According to r2SCAN meta-GGA, CrSmGe$_{3}$ [P6$_{3}$/mmc] has a density of electronic states at ε$_{F}$ of 0.23 per eV per atom. According to r2SCAN meta-GGA, BaLa2TiN4 [Cmcm] has an E$_{f}$ of -1.49 eV/atom. At the r2SCAN meta-GGA level, CuAc$_{2}$O$_{4}$ [I4/mmm] shows an energy above the convex hull of 0.0 meV per atom, a cohesive energy (E$_{coh}$) of 6.02 eV/atom, a theoretical density of 9.46 g cm⁻³ and a DFT+SOC formation energy of -2.824 eV/atom. At the HSE06 hybrid DFT level, Hf2Pt2InSb [I-42d] shows a calculated minimum vertical gap between the valence and conduction bands of 1.18 eV, a calculated SOC-corrected band gap of 1.10 eV and a calculated minimum vertical band gap in the presence of SOC of 1.10 eV. At the r2SCAN meta-GGA level, Al$_{2}$Pt$_{9}$Nb [P4/mmm] shows an unscreened Drude plasma energy of 2.93 eV, a solar absorptance α$_{s}$ (opaque) of 41 %, a luminous transmittance T$_{lum}$ for a 10 nm thin film of 10 %, a width of the photon-energy range with hyperbolic dispersion of 0.00 eV and an absorptive part ε$_{2}$ of the interband dielectric function averaged from 800 to 2500 nm of 33. At the r²SCAN+rVV10 level, NpBaNaCl$_{6}$ [P-31c] shows a calculated band gap of 1.92 eV. Experiment gives Nb3Ga (Pm-3n) a bulk modulus of 198 GPa (powder). At the r2SCAN meta-GGA level, A15 Nb3Ga [Pm-3n] shows a G of 38.9 GPa, a Young's modulus of 109 GPa, a Poisson ratio of 0.39, a theoretical density of 8.40 g cm⁻³, a bulk modulus of 171 GPa and a universal anisotropy of 1.7. According to r²SCAN+rVV10, C$_{20}$H$_{22}$Cl$_{2}$CuN$_{2}$O$_{2}$ [P-1] has a V$_{zz}$(Cl) of 34.1 ×10²¹ V/m², a quadrupole asymmetry parameter for chlorine of 0.08, a magnitude of C$_{Q}$(Cl) of 67.4 MHz and a max. NQR freq. (Cl) of 33.7 MHz.